{"formula": "(0 0 1)-oriented Ni₄CaSb₂ surface", "sg": "P4₂/mnm, No. 136", "case": "9.8-Å-thick slab", "xc": "DFT (r2SCAN)", "mean distance to the nearest neighbour [Å]": 2.529, "distance between the film's outermost nuclei [Å]": 8.294, "shortest distance between two atoms [Å]": 2.417}
{"formula": "(112̄0)-oriented Zn₆AgZr₂ surface", "sg": "P6/mmm, No. 191", "case": "7.6-Å-thick slab", "xc": "vdW-DF3-opt2", "density of states within about 0.2 eV of the Fermi level [states/eV per atom]": 0.753}
{"formula": "MnTlLi₂Br₆", "sg": "P1̄, No. 2", "xc": "r2SCAN+rVV10", "theoretical widest gap near the Fermi level [eV]": 1.443, "theoretical gap between filled and empty levels [eV]": 0.000}
{"formula": "TlYSeTe", "sg": "R3m, No. 160", "case": "neutral Vac_Y center, 28-site supercell, all Δμ = 0 relative to the elemental phases", "xc": "r2SCAN+SOC", "remark": "doubtful: it includes the strain energy of another functional's geometry", "formation energy [eV]": 6.88}
{"formula": "Al₅BN₃As₃", "sg": "P3m1, No. 156", "case": "Se_As center (site 3 of 3), 1-in-12 replacement", "xc": "DFT-LDA", "remark": "doubtful: it includes the strain energy of another functional's geometry", "substitution energy [eV]": -0.33}
{"formula": "Heusler GaCo₂Fe", "case": "Cr_Fe center, 1-in-8 replacement", "xc": "PBEsol+DMFT", "largest lasting moment of a d shell in the paramagnet [μB]": 2.568, "largest instantaneous moment of a d shell [μB]": 3.007}
{"formula": "(101̄0)-oriented SnZnYb surface", "sg": "P6₃mc, No. 186", "case": "11.9-Å-thick slab", "xc": "DFT (r2SCAN)", "theoretical band gap [eV]": 0.00, "expt.": "bulk SnZnYb (P63mc): band gap 0 eV (metallic, no gap)"}
{"formula": "ZnV₂N", "sg": "R3̄m, No. 166", "case": "neutral Va_Zn center, 28-site supercell, all Δμ = 0 relative to the elemental phases", "xc": "PET-OMat-S (machine-learned potential)", "formation energy [eV]": 1.91}
{"formula": "Ti3Ni3Ge2Si", "sg": "P-62m", "case": "(10-10) surface, 5.3 Å film", "xc": "DFT (PBEsol)", "density of states within about 0.2 eV of the Fermi level [states/eV per atom]": 1.282}
{"formula": "Sc3Ru3Ge2Si", "sg": "P-62m", "case": "neutral Sc-on-Ru antisite, 27-atom cell", "xc": "DFT (r2SCAN)", "density of states within about 0.4 eV of the Fermi level [states/eV per atom]": 0.372}
{"formula": "KLiCu2Cl4", "sg": "I222", "case": "neutral Li-on-Cu antisite, 32-atom cell, from the pure elements", "xc": "hybrid DFT (HSE06)", "formation energy [eV]": -2.12}
{"formula": "Pd₆CrV", "sg": "P4/mmm, No. 123", "xc": "DFT (r2SCAN)", "density of states within about 0.4 eV of the Fermi level [states/eV per atom]": 0.977, "spin polarisation near the Fermi level [%]": 51.28, "largest spin moment on one atom [μB]": 3.504}